DFT results

Calculations on C10H15N3S8 [P1] with v2-sregTM yield a computed direct gap Eg,dir of 1.678 eV. With DFT (PBEsol), we obtain for NbFe2 [Fd-3m] an electronic density of states near the Fermi level (within about 0.2 eV) of 1.367 states/eV per atom, a DOS spin polarization near EF of -2.82 %, a VRH shear modulus G of 110.6 GPa, an aggregate Young's modulus Y (VRH) of 282.0 GPa, an elastic tensor component C11 of 327.0 GPa and an elastic tensor component C12 of 149.8 GPa. Calculations on CsInBr3 [R-3] with DFT (PBEsol) yield a hole effective mass (harmonic mean over directions) of 0.511 m0. Calculations on L11 PtCo [R-3m] with WC yield a total magnetic moment per atom of 1.06 μ_B/atom. As measured, PtCo (P4/mmm) has a saturation moment per atom of 1.2 μB (magnetization). With hybrid DFT (HSE06), we obtain for Tl2GeClBr3 [Immm] (remark: doubtful) an extinction coefficient at 589 nm of 0.325 and an index of refraction at 193 nm of 1.522. With MACE-MPA-0 (machine-learned potential), we obtain for Li8SnPbO8 [Amm2] a formation energy from the elements of -1.85 eV per atom. With DFT (PBEsol), we obtain for InAl5P2As4 [P3m1] (pressure: 0.5 GPa) a computed direct gap Eg,dir of 1.171 eV. Calculations on PbBiAsO5 [P-1] with AM05 (remark: doubtful: it includes the strain energy of another functional's geometry) yield a formation energy from the elements of -1.14 eV per atom. With DFT (PBEsol), we obtain for Sc4PSe3 [I4/mmm] (fixed Sc4AsSe3 cell) an elastic tensor component C33 of 178.7 GPa, an elastic tensor component C44 of 34.63 GPa, a Poisson's ratio (Voigt–Reuss–Hill average) of 0.253, a longitudinal wave velocity of the polycrystalline aggregate of 5.649 km s⁻¹, a shear sound speed (polycrystalline) of 3.249 km s⁻¹ and a Debye temperature from elastic wave velocities of 397.8 K. With GLLB-SC, we obtain for Zn3CdGa2N2O4 [P1] a computed direct gap Eg,dir of 2.062 eV. Calculations on VOI [P2/c] with r2SCAN+rVV10 yield a formation energy from the elements of -1.87 eV per atom. With PET-OMat-S (machine-learned potential), we obtain for CoTaMo4 [Cmmm] a formation energy from the elements of 0.10 eV per atom. With PET-MAD-S 1.6 (machine-learned potential), we obtain for delafossite ScCuO2 [R-3m] (+4.5% biaxial strain in the (11-20) plane) a V/N of 13.5 A^3/atom. In experiments on unstrained ScCuO2 (R-3m), the volume is 12.75 Å³/atom (diffraction). With hybrid DFT (HSE06), we obtain for SrPbH2O2ClBr [P3m1] a V/N of 19.7 A^3/atom. Calculations on ThRhAs [P-42m] with DFT (PBEsol) yield a V/N of 22.5 A^3/atom. With RS-DDH, we obtain for cubic LaInO3 (remark: doubtful: the result may have an error that comes from the set-up or the analysis) an E_onset (α = 10 μm⁻¹) of 5.961 eV, a 589 nm reflectivity of 11.19 %, an index of refraction at 589 nm of 2.006, an extinction coefficient at 589 nm of 0.000, an index of refraction at 193 nm of 2.595 and an extinction coefficient at 193 nm of 0.454.